Computed values

Within B1WC, CuAgCdSiSe2Te2 [C2] is found to have a theoretical band gap of 1.08 eV.
Within HSE12s, Br6 Ca1 Cr1 [No. 148] (remark: doubtful: the run may have ended in a false, metastable or unconverged electronic or spin state) is found to have a theoretical band gap of 0.00 eV.
Within DFT (PBEsol), Fe1 Ir1 Mo1 Pb1 [No. 160] (on the lattice of MoFeIrGe) is found to have a theoretical band gap of 0.00 eV.
Rb2MgCdF6 [Fm-3m] (-1% biaxial strain in the (001) plane) was studied in hybrid DFT (HSE06), where its theoretical band gap equals 7.30 eV.
ordered Ga₀.₅Al₀.₅P₀.₅As₀.₅ [No. 156] (+3% biaxial strain in the (0001) plane) was studied in LDA (VWN), where its theoretical band gap equals 0.60 eV.
MnNi6Ga [P4/mmm] (-2.4% uniaxial strain along [001]) was studied in LAK, where its theoretical band gap equals 0.00 eV.
Ga4Al4Se7S [P3m1] (at 4.5 GPa) was studied in B3PW91, where its theoretical band gap equals 1.82 eV.
Within GW (G0W0@HSE06), C2N2S2Se [Pnma] (at 1.5 GPa) is found to have a theoretical band gap of 4.33 eV.
Within hybrid DFT (HSE06), double perovskite strontium aluminum tantalate is found to have a theoretical band gap of 5.21 eV.
Mg1 Se5 Te2 Zn6 [No. 160] (+1.6% biaxial strain in the (0001) plane, other dimensions held) was studied in DFT (PBEsol), where its theoretical band gap equals 0.22 eV.
chalcostibite CuSbS2 [Pnma] was studied in DFT (LDA), where its theoretical band gap equals 0.81 eV. In experiments on it, the band gap is 1.5 eV (approximate).
Within HSE12s, Mo6 Nb1 Ta5 [No. 71] (at 3 GPa) is found to have a theoretical band gap of 0.00 eV.
Within DFT (LDA), cinnabar-type mercury monoxide is found to have a theoretical band gap of 1.06 eV. In the lab, HgO (Pnma) shows a band gap of 2.19 eV (powder, photoconductivity).
Cd3HgSeS3 [Imm2] was studied in DFT (r2SCAN), where its theoretical band gap equals 0.80 eV.
Within hybrid DFT (HSE06), F4 Ge1 Ni1 [No. 31] is found to have a theoretical band gap of 4.36 eV.
At2 Cl1 La1 [No. 160] (+1% biaxial strain in the (0001) plane) was studied in r2SCAN+SOC, where its theoretical band gap equals 1.72 eV.
Ga7 N4 P2 Sb1 [No. 160] was studied in HISS, where its theoretical band gap equals 0.00 eV.
Ba2 La2 O5 [No. 14] (+0.75% biaxial strain in the (001) plane) was studied in hybrid DFT (HSE06), where its theoretical band gap equals 5.33 eV.
Al1 Gd1 Pd1 [No. 62] was studied in PBEsol+DMFT (remark: 4f levels left out), where its theoretical band gap equals 0.00 eV.
Within DFT (PBEsol), In2 Ir1 [No. 70] (-1.5% biaxial strain in the (001) plane) is found to have a theoretical band gap of 0.00 eV.
1T-platinum disulphide was studied in r2SCAN+D3(BJ), where its theoretical band gap equals 0.76 eV. In the lab, it shows a band gap of 0.95 eV (layer-type structure).
IrAg7 [Fm-3m] (at 6 GPa) was studied in hybrid DFT (HSE06), where its theoretical band gap equals 0.00 eV.
chalcopyrite copper gallium ditelluride (+1.5% uniaxial strain along [100]) was studied in DFT (r2SCAN), where its theoretical band gap equals 0.69 eV. In the lab, unstrained CuGaTe2 (chalcopyrite, I-42d) shows a band gap of 1.23 eV.
Cu4 Mg1 Mn1 Zn2 [No. 123] was studied in optPBE-vdW, where its theoretical band gap equals 0.00 eV.
Within HSEsol, C1 Ga1 Nb1 Zr1 [No. 187] is found to have a theoretical band gap of 0.00 eV.
Sc2Au2Cd3 [R-3m] was studied in DFT (r2SCAN), where its theoretical band gap equals 0.00 eV.
Ge2 Te5 [No. 12] was studied in evGW0@r2SCAN, where its theoretical band gap equals 0.69 eV.
Within r2SCAN+SOC, Cu1 In4 O7 [No. 12] (at 4 GPa) is found to have a theoretical band gap of 0.00 eV.
Cu1 La1 Se2 [No. 194] was studied in hybrid DFT (HSE06), where its theoretical band gap equals 2.86 eV.
Within DFT (r2SCAN), Fe1 Hf2 Ir1 [No. 123] is found to have a theoretical band gap of 0.00 eV.
Within DFT (r2SCAN), La2O3 [Pnma] is found to have a theoretical band gap of 2.90 eV. Experiment gives La2O3 (P-3m1) a band gap of 5.7 eV.
C1 O1 Sc1 Y1 [No. 186] (on the lattice of YAlCO) was studied in DFT (LDA), where its theoretical band gap equals 1.53 eV.